First-principles data

compound  space group  case  functional  remark  result  experiment
ScZrPSe  R3m  -  PET-OMat-S (machine-learned potential)  -  formation enthalpy -1.5 eV/atom  -
Mg<sub>3</sub>N<sub>2</sub>  No. 206  -  HSEsol  -  calculated largest spacing between adjacent energy levels near the Fermi level 2.748 eV; calculated electronic gap between occupied and empty levels 2.748 eV  band gap = 2.8 eV
AgAl<sub>6</sub>  No. 139  neutral vacant Al site (site 1 of 3), simulation box of 35 atoms  LAK  doubtful  electronic DOS in a window of about ±0.4 eV centered on the Fermi energy 0.303 states/eV per atom  -
Cr<sub>4</sub>AlGeC<sub>2</sub> (11-20)  No. 187  5.7 Å thin film  HSE06 hybrid DFT  doubtful: it includes the strain energy of another functional's geometry  γ<sub>surf</sub> 0.7 J/m^2  -
Ta2NbGaN  Cmc21  -  HSE06 hybrid DFT  -  formation enthalpy -0.8 eV/atom  -
YVO3  Pnma  Ba substituting for Y, 25% Ba  r2SCAN meta-GGA  -  cell length a 5.515 Å; lattice parameter b 7.749 Å; c-axis lattice parameter 5.396 Å; average distance from the impurity site to the 8 nearest atoms 2.698 Å; lattice volume change on a per-atom basis 2.685 %  -
VAgAl<sub>2</sub>  No. 123  neutral antisite Al on the Ag sublattice, simulation box of 32 atoms  OFR2  -  electronic DOS in a window of about ±0.4 eV centered on the Fermi energy 0.546 states/eV per atom  -
Eu2Mg4SiGe3  Amm2  -  r2SCAN meta-GGA  -  net spin moment 1.4 Bohr magnetons per atom  -
fergusonite LuNbO<sub>4</sub>  No. 15  Fe atom occupying a Nb lattice site, on 1 of 4 sublattice sites  DFT (PBEsol)  -  cell length a 6.773 Å; lattice parameter b 10.73 Å; c-axis lattice parameter 4.954 Å; average distance from the impurity site to the 4 nearest atoms 1.782 Å; lattice volume change on a per-atom basis -2.130 %  -
Ir<sub>2</sub>Co<sub>5</sub>  No. 166  Rh atom occupying a Co lattice site (site 2 of 3), Rh doping level: 20%  PBEsol+DMFT  -  maximum long-time d-shell magnetic moment in the paramagnetic phase 0.697 Bohr magnetons; maximum equal-time d-shell moment 1.624 Bohr magnetons  -
Nb<sub>2</sub>RhS<sub>6</sub>  No. 12  -  r2SCAN+SOC  -  calculated VBM–CBM gap 0.0 eV  -
bct Sn (001)  No. 139  21.9 Å thin film  SevenNet-l3i5 (machine-learned potential)  -  γ<sub>surf</sub> 0.2 J/m^2  Sn (I41/amd): mean surface energy = 0.673 J/m² (at melting point, in vacuum, zero creep)